## BeY2O4 [Pnma, #62]
r2SCAN meta-GGA results
volume: 13.0 Å³/atom
experiment: volume = 12.98 Å³/atom (diffraction)

## Ir2CoMn [P4/mmm, #123]
r2SCAN meta-GGA results
volume: 13.1 Å³/atom